First-principles data

HgZn3S4 (P3m1) (+0.75% biaxial strain in the (0001) plane) was studied in r2SCAN, where its hole conductivity effective mass (directional harmonic mean) equals 0.465 m_0.
Within PBEsol, rhombohedral CuIr$_3$WTa (R3m) is found to have a DOS near E$_F$ (about ±0.2 eV) of 0.850 states/eV per atom.
Within PBEsol, orthorhombic VCoO$_4$ (Cmmm) is found to have a DOS near E$_F$ (about ±0.2 eV) of 0.503 states/eV per atom.
ZB InAs was studied in PBEsol (remark: without LO-TO splitting), where its maximum zone-center phonon frequency (no LO-TO splitting) equals 208 cm⁻¹. In experiments on InAs (F-43m), the highest zone-centre phonon is 216.3 cm⁻¹ (Raman line scan).
orthorhombic ordered Hf$_{0.5}$Ti$_{0.5}$C (Pmmn) was studied in PBEsol, where its average volume per atom equals 11 Å³ per atom.
Within PBEsol, hcp Pd (P6$_3$/mmc) is found to have a lowest zone-center optical phonon frequency (negative if imaginary) of 71.73 cm⁻¹.
Within PET-OMAD-S (machine-learned potential), trigonal ordered Si$_{0.5}$Ge$_{0.25}$Sn$_{0.25}$ (P3m1) ([1$\bar{1}$00] axis strained uniaxially by -0.75%) is found to have an average volume per atom of 24 Å³ per atom.
zinc-blende CdS (F-43m) was studied in GW (G0W0@PBE), where its calculated band gap E$_g$ equals 2.1 eV. In the lab, it shows a band gap of 2.42 eV (sphalerite, 298 K).
Within PBE, Al3As2Sb (C2221) is found to have a formation energy per atom of -0.4 eV/atom.
trigonal YLaO$_3$ (P3m1) (under biaxial strain of +3% in the (10$\bar{1}$0) plane) was studied in PBE, where its calculated band gap E$_g$ equals 4.0 eV.
orthorhombic ordered BaZr$_{0.5}$Ti$_{0.5}$O$_3$ (Pmm2) was studied in HSE06, where its calculated band gap E$_g$ equals 3.9 eV. As measured, BaZr0.5Ti0.5O3 (alloy, Pm-3m) has a band gap of 3.3 eV (diffuse reflectance).
rhombohedral ordered Mg$_{0.5}$Zn$_{0.5}$Te (R3m) (at 0.5 gigapascals) was studied in PBEsol, where its lattice constant a equals 4.389 Å, its length of lattice vector c equals 21.77 Å, its calculated density equals 4.731 g/cm3 and its average nearest-neighbour interatomic distance equals 2.662 Å.
Within LDA, hexagonal ordered W$_{0.25}$Mo$_{0.75}$N (P$\bar{6}$m2) is found to have an average volume per atom of 10 Å³ per atom.
orthorhombic VCoSr$_3$O$_7$ (Aea2) was studied in PBE+U, where its largest local spin magnetic moment μ$_{spin}$ equals 2.890 μ_B.
Zn2SSe (P-4m2) (+1.5% biaxial strain in the (001) plane, other dimensions held) was studied in Stillinger-Weber (force field) (remark: without LO-TO splitting), where its maximum zone-center phonon frequency (no LO-TO splitting) equals 428 cm⁻¹.
monoclinic ordered W$_{0.875}$Mo$_{0.125}$ (C2/m) was studied in LDA, where its DOS near E$_F$ (about ±0.2 eV) equals 0.510 states/eV per atom.